Al2CO [R-3m], at 12 GPa | r2SCAN (remark: without LO-TO splitting) | maximum zone-center phonon frequency (no LO-TO splitting): 846 cm^-1
ReCu4In [F-43m] | PET-OMat-S (machine-learned potential) (remark: without LO-TO splitting) | maximum zone-center phonon frequency (no LO-TO splitting): 345 cm^-1
Al₇P₂As₂Sb₃ [R3m, no. 160] | PBEsol (remark: without LO-TO splitting) | maximum zone-center phonon frequency (no LO-TO splitting): 433 cm^-1
VCuO₃ [Cmcm, no. 63] | r2SCAN (remark: without LO-TO splitting) | maximum zone-center phonon frequency (no LO-TO splitting): 990 cm^-1
Zr₂SiAsTe₂ [P4̄m2, no. 115], +2.25% biaxial strain in the (001) plane, other dimensions held | rVV10 (remark: without LO-TO splitting) | maximum zone-center phonon frequency (no LO-TO splitting): 311 cm^-1
WZ indium arsenide, -0.8% uniaxial strain along [0001] | rev-vdW-DF2 (remark: without LO-TO splitting) | maximum zone-center phonon frequency (no LO-TO splitting): 208 cm^-1 [lab value: InAs (P63mc): highest zone-centre phonon = 217.2 cm⁻¹ (nanostructure, 78 K, Raman scattering)]
Ag2TeS3 [Cc] | PBEsol (remark: without LO-TO splitting) | maximum zone-center phonon frequency (no LO-TO splitting): 344 cm^-1
dimolybdenum carbide (Mo₂C) [P3̄1m, no. 162] | r2SCAN (remark: without LO-TO splitting) | maximum zone-center phonon frequency (no LO-TO splitting): 668 cm^-1
N3Cl [Cmc21], at 4 GPa | rVV10 (remark: without LO-TO splitting) | maximum zone-center phonon frequency (no LO-TO splitting): 2090 cm^-1
NbBiBa₂O₆ [C2/m, no. 12] | PBEsol (remark: without LO-TO splitting) | maximum zone-center phonon frequency (no LO-TO splitting): 738 cm^-1
FeRuNbSc [F4̄3m, no. 216] | PBEsol (remark: without LO-TO splitting) | maximum zone-center phonon frequency (no LO-TO splitting): 280 cm^-1
SnGe₅C₂ [R3m, no. 160], -0.75% biaxial strain in the (0001) plane | r2SCAN (remark: without LO-TO splitting) | maximum zone-center phonon frequency (no LO-TO splitting): 862 cm^-1
VSi [P2₁3, no. 198] | PBEsol (remark: without LO-TO splitting) | maximum zone-center phonon frequency (no LO-TO splitting): 474 cm^-1
IrCsS₂ [R3m, no. 160] | PBEsol (remark: without LO-TO splitting) | maximum zone-center phonon frequency (no LO-TO splitting): 340 cm^-1
SnGeSe₄ [Cmmm, no. 65] | LDA (remark: without LO-TO splitting) | maximum zone-center phonon frequency (no LO-TO splitting): 211 cm^-1
FeTiO₃ [Amm2, no. 38] | HSE06 (remark: without LO-TO splitting) | maximum zone-center phonon frequency (no LO-TO splitting): 679 cm^-1 [lab value: FeTiO3 (ilmenite, R-3): highest zone-centre phonon = 681.7 cm⁻¹ (300 K, Raman spectroscopy)]